Simulation summary

* BiAlO2S [P4mm]: LDA (remark: without LO-TO splitting) highest optical phonon frequency at Γ 583 cm-1
* barium calcium sulfide (BaCa₃S₄) [P4/mmm]: r2SCAN (remark: without LO-TO splitting) highest optical phonon frequency at Γ 295 cm-1
* K4TeSe [P4/mmm], on the lattice of Rb4TeSe: vdW-DF-cx (remark: without LO-TO splitting) highest optical phonon frequency at Γ 137 cm-1
* TaMoRuPt intermetallic [Pmmm]: PET-OMAD-S (machine-learned potential) (remark: without LO-TO splitting) highest optical phonon frequency at Γ 225 cm-1
* As1 Ga3 P1 Sb1 [P3m1], on the lattice of In3PAsSb: PBEsol (remark: without LO-TO splitting) highest optical phonon frequency at Γ 280 cm-1
* Ba2 Cd1 O6 Te1 [R-3], +3.6% biaxial strain in the (0001) plane: PBEsol (remark: without LO-TO splitting) highest optical phonon frequency at Γ 642 cm-1 [expt.: unstrained Ba2 Cd1 O6 Te1 (Fm-3m): highest zone-centre phonon = 745 cm⁻¹ (powder, Raman)]
* Zn2GeTe4 [I-4]: r2SCAN (remark: without LO-TO splitting) highest optical phonon frequency at Γ 236 cm-1
* ZnPt₅ intermetallic [C2/m]: HSE06 (remark: without LO-TO splitting) highest optical phonon frequency at Γ 197 cm-1
* Br1 I1 Pb1 [R-3m], -2% biaxial strain in the (0001) plane: LDA (remark: without LO-TO splitting) highest optical phonon frequency at Γ 148 cm-1
* indium bismuth tantalum oxide (InBiTa₂O₈) [P-1], +0.8% biaxial strain in the (001) plane: HSE06 (remark: without LO-TO splitting) highest optical phonon frequency at Γ 889 cm-1
* Sc₃ZnGa₂ intermetallic [P4/mmm]: HSE06 (remark: without LO-TO splitting) highest optical phonon frequency at Γ 231 cm-1
* SrIn2P2 [R-3m]: PBEsol (remark: without LO-TO splitting) highest optical phonon frequency at Γ 271 cm-1
* Nb₂WMo intermetallic [P4mm]: PBEsol (remark: without LO-TO splitting) highest optical phonon frequency at Γ 257 cm-1
* cobalt oxide (CoO) [P4₂/mmc], on the lattice of CrO: SevenNet-0 (machine-learned potential) (remark: without LO-TO splitting) highest optical phonon frequency at Γ 358 cm-1 [expt.: unstrained CoO (rocksalt, paramagnetic, Fm-3m): highest zone-centre phonon = 335.7 cm⁻¹ (single crystal, 295 K, infrared reflectivity)]
* TiNb₂Mn₃ intermetallic [P4/mmm], +0.5% uniaxial strain along [100]: SevenNet-l3i5 (machine-learned potential) (remark: without LO-TO splitting) highest optical phonon frequency at Γ 293 cm-1
* SrMg₂Bi₂ intermetallic [I4/mmm], +1% biaxial strain in the (001) plane: PBEsol+D3 (remark: without LO-TO splitting) highest optical phonon frequency at Γ 258 cm-1